When orthorhombic CaCoGe2 [No. 63] is calculated with DFT (r2SCAN), the average volume per atom is 18 Å³/atom.
Experiment gives ScOs3B4 (Cmcm) a volume of 10.68 Å³/atom (diffraction). We ran DFT (r2SCAN) on hexagonal ScOs3B4 [No. 176] and found that its average volume per atom is 11 Å³/atom.
When cubic Fe2O [No. 224] is calculated with DFT (PBE), the average volume per atom is 13 Å³/atom.
When HgBeF4 [Cmcm] is calculated with hybrid DFT (HSE06), the average volume per atom is 14 Å³/atom.
We ran r2SCAN+U+rVV10 on PtV2Br6 [P-31m] and found that its average volume per atom is 26 Å³/atom.
Measurements on TlH2PO4 (P21/c) find a volume of 13.16 Å³/atom (diffraction). When monoclinic thallium dihydrogen phosphate [No. 4] is calculated with r2SCAN+rVV10, the average volume per atom is 13 Å³/atom.
When TlYSe2 [R-3m] is calculated with r2SCAN+rVV10, the average volume per atom is 29 Å³/atom.
We ran hybrid DFT (HSE06) on monoclinic TlCdO2Cl [No. 12] and found that its average volume per atom is 19 Å³/atom.
Experiment gives SiO2 (P3121) a volume of 12.62 Å³/atom (diffraction). When tetragonal silica [No. 122] is calculated with DFT (r2SCAN), the average volume per atom is 15 Å³/atom.
When PrAsS [Pnma] (no spin) is calculated with DFT (PBE), the average volume per atom is 23 Å³/atom.
When cubic ScCuGe [No. 216] is calculated with DFT (r2SCAN), the average volume per atom is 17 Å³/atom.
When orthorhombic ThMnNi4 [No. 66] is calculated with DFT (r2SCAN), the average volume per atom is 14 Å³/atom.
As measured, NaOH (P21/m) has a volume of 10.98 Å³/atom (diffraction). When orthorhombic sodium hydroxide [No. 62] is calculated with DFT (PBE), the average volume per atom is 13 Å³/atom.
When cubic Cs2InAlH6 [No. 225] is calculated with DFT (r2SCAN), the average volume per atom is 17 Å³/atom.
We ran hybrid DFT (HSE06) on tetragonal Na2CuTaSe4 [No. 111] and found that its average volume per atom is 37 Å³/atom.
When trigonal Ca3PtI4 [No. 164] is calculated with rev-vdW-DF2, the average volume per atom is 35 Å³/atom.
We ran DFT (r2SCAN) on orthorhombic TaW2C2 [No. 63] and found that its average volume per atom is 12 Å³/atom.
When Sr2ScOsO6 [I4/m] is calculated with DFT (r2SCAN), the average volume per atom is 13 Å³/atom.
We ran DFT (PBE) on monoclinic KGd3S5 [No. 12] and found that its average volume per atom is 28 Å³/atom.
We ran r2SCAN+rVV10 on orthorhombic MoTcBr7 [No. 38] and found that its average volume per atom is 31 Å³/atom.
Measurements on AgAuF4 (I4/mcm) find a volume of 15.12 Å³/atom (diffraction). We ran vdW-DF3-opt2 on AgAuF4 [I4/mcm] and found that its average volume per atom is 15 Å³/atom.
When monoclinic PaUO4Cl2 [No. 8] is calculated with r2SCAN+rVV10, the average volume per atom is 19 Å³/atom.
We ran DFT (r2SCAN) on rhombohedral LiMg7Si3P [No. 160] and found that its average volume per atom is 21 Å³/atom.
In the lab, U3Si (Pm-3m) shows a volume of 20.52 Å³/atom (diffraction). We ran DFT (PBE) on orthorhombic triuranium silicide [No. 59] and found that its average volume per atom is 19 Å³/atom.
We ran r2SCAN+rVV10 on rhombohedral cesium hexachloroniobate(V) [No. 148] and found that its average volume per atom is 28 Å³/atom.
When rhombohedral Mn2NiPtSb2 [No. 160] is calculated with DFT (r2SCAN), the average volume per atom is 19 Å³/atom.
We ran DFT (r2SCAN) on K2NiF4-type Sr2HfO4 and found that its average volume per atom is 15 Å³/atom.
We ran DFT (r2SCAN) on Sc3Ta5V16 [P-43m] (no spin) and found that its average volume per atom is 16 Å³/atom.
When hexagonal Sc2In [No. 194] is calculated with DFT (r2SCAN), the average volume per atom is 23 Å³/atom.
When orthorhombic CdCoTc2O6 [No. 26] is calculated with r2SCAN+U, the average volume per atom is 11 Å³/atom.
When Sr2Ni5O12 [P-1] (no spin) is calculated with r2SCAN+rVV10, the average volume per atom is 12 Å³/atom.
In experiments on MgH2 (P42/mnm), the volume is 10.27 Å³/atom (diffraction). We ran DFT (r2SCAN) on cotunnite-type magnesium hydride and found that its average volume per atom is 8 Å³/atom.